Q: What does GGA-PBE give for ScMn6Ge6 in P6/mmm (+3% uniaxial strain along [1-100], other dimensions held)?
A: The net magnetic moment μ is 0.90 Bohr magnetons per atom.

Q: What does vdW-DF-C09 give for tetragonal Fe2PdNi in P4/mmm, #123 (+1.5% biaxial strain parallel to (001))?
A: The net magnetic moment μ is 1.64 Bohr magnetons per atom.

Task: estimate the GGA-PBEsol result for tetragonal RbKCuBr4 in I-4m2, #119.
Answer: net magnetic moment μ 0.14 Bohr magnetons per atom

Q: What does revPBE give for tetragonal Fe3CoPtNi in P4mm, #99?
A: The net magnetic moment μ is 1.80 Bohr magnetons per atom.

Q: What does r²SCAN give for tetragonal MoMnB2 in I41md, #109?
A: The net magnetic moment μ is 0.63 Bohr magnetons per atom.

Q: What does GGA-PBE give for cubic cesium hexachlororuthenate(IV) (Cs2RuCl6) in Fm-3m, #225 ([001] axis strained uniaxially by +0.75%)?
A: The net magnetic moment μ is 0.22 Bohr magnetons per atom.

Task: estimate the r²SCAN result for rhombohedral TaNbCo4 in R-3m, #166 (+4.5% biaxial strain parallel to (0001)).
Answer: net magnetic moment μ 1.06 Bohr magnetons per atom

Task: estimate the PBE0 result for cubic CaPbCrNbO6 in F-43m, #216 (at the lattice parameters of SrPbCrNbO6).
Answer: net magnetic moment μ 0.30 Bohr magnetons per atom

Task: estimate the GGA-PBEsol result for monoclinic Cs2Cu2Cl3Br3 in Cm, #8 (uniaxial strain ∥ [010]: +1.6%, transverse dimensions constant) (remark: doubtful).
Answer: net magnetic moment μ 0.20 Bohr magnetons per atom

Task: estimate the LDA result for gamma′-Fe3NiN ([110] axis strained uniaxially by -1.5%).
Answer: net magnetic moment μ 1.20 Bohr magnetons per atom
In the lab, unstrained Fe3NiN (Pm-3m) shows a saturation moment per atom of 1.44 μB.

Task: estimate the GGA-PBEsol result for tetragonal Nd2NiO4 in I4/mmm, #139.
Answer: net magnetic moment μ 0.75 Bohr magnetons per atom

Task: estimate the r²SCAN result for Fe3Co4PtPd4 in Pmm2 (-1.5% biaxial strain in the (010) plane).
Answer: net magnetic moment μ 1.54 Bohr magnetons per atom

Q: What does LDA+U give for tetragonal chromium niobate (CrNbO4) in I-4m2, #119 (+0.5% biaxial strain parallel to (110))?
A: The net magnetic moment μ is 0.50 Bohr magnetons per atom.

Q: What does GGA-PBEsol give for NaFeF3 in Cmcm (spins ferromagnetic)?
A: The net magnetic moment μ is 0.80 Bohr magnetons per atom.

Task: estimate the r²SCAN result for tetragonal InFePBr in P4mm, #99.
Answer: net magnetic moment μ 0.68 Bohr magnetons per atom

Q: What does GGA-PBEsol give for LiNbO3-type TiFeO3 (+1% biaxial strain parallel to (0001))?
A: The net magnetic moment μ is 0.00 Bohr magnetons per atom.

Task: estimate the GGA-PBEsol result for tetragonal Mn2ZnAl in P4/mmm, #123 ([001] axis strained uniaxially by +1.6%).
Answer: net magnetic moment μ 1.26 Bohr magnetons per atom

Task: estimate the r²SCAN result for MnCoPdNi in Pmmm (-3% biaxial strain in the (100) plane, other dimensions held).
Answer: net magnetic moment μ 1.66 Bohr magnetons per atom

Task: estimate the PBEsol+U result for tetragonal Cs3CoBr5 in I4/mcm, #140 (ferromagnetic order).
Answer: net magnetic moment μ 0.33 Bohr magnetons per atom

Q: What does GGA-PBEsol give for Cu2SnGeO6 in R3?
A: The net magnetic moment μ is 0.20 Bohr magnetons per atom.

Q: What does GGA-PBEsol give for B2 MnPd in Pm-3m (+2% uniaxial strain along [001], other dimensions held)?
A: The net magnetic moment μ is 0.00 Bohr magnetons per atom.

Task: estimate the LDA result for rhombohedral CoSnS3 in R3c, #161 (magnetic moments reversed on every other (0001) plane).
Answer: net magnetic moment μ 0.00 Bohr magnetons per atom

Q: What does GGA-PBEsol give for Heusler Rh2MnSn in Fm-3m?
A: The net magnetic moment μ is 1.18 Bohr magnetons per atom.
Measurements on Rh2MnSn (Fm-3m) find a saturation moment per atom of 0.775 μB (Heusler, 5 K).

Task: estimate the WC result for cubic Ni2ReSn in Fm-3m, #225 (at the lattice parameters of Ni2MnSn).
Answer: net magnetic moment μ 0.27 Bohr magnetons per atom

Q: What does GGA-PBE give for bcc cobalt?
A: The net magnetic moment μ is 1.76 Bohr magnetons per atom.
In experiments on Co (Im-3m), the saturation moment per atom is 1.41 μB (bcc).

Q: What does r²SCAN give for Cr5Fe3O14 in P31m?
A: The net magnetic moment μ is 0.91 Bohr magnetons per atom.

Q: What does GGA-PBE give for trigonal EuAl2Si2 in P-3m1, #164 (uniaxial strain ∥ [0001]: +1.5%, transverse dimensions constant)?
A: The net magnetic moment μ is 1.38 Bohr magnetons per atom.
Measurements on unstrained EuAl2Si2 (P-3m1) find a saturation moment per atom of 1.4 μB (single crystal, in a saturating field, 2 K, SQUID magnetisation).

Task: estimate the GGA-PBEsol result for tetragonal CdMnTe2 in P4/mmm, #123 (remark: not the ground state).
Answer: net magnetic moment μ 1.20 Bohr magnetons per atom

Q: What does GGA-PBEsol give for Cu2SiO4 in I41/amd (+1.5% uniaxial strain along [001])?
A: The net magnetic moment μ is 0.26 Bohr magnetons per atom.

Q: What does GGA-PBE give for orthorhombic FeRh3AsP2 in Pnma, #62?
A: The net magnetic moment μ is 0.00 Bohr magnetons per atom.

Task: estimate the GGA-PBE result for tetragonal Li2Fe2PAs in P4mm, #99 (magnetic moments reversed on every other (001) plane).
Answer: net magnetic moment μ 0.00 Bohr magnetons per atom

Q: What does GGA-PBE give for orthorhombic MnFe2PtNi8 in Pmmm, #47?
A: The net magnetic moment μ is 1.20 Bohr magnetons per atom.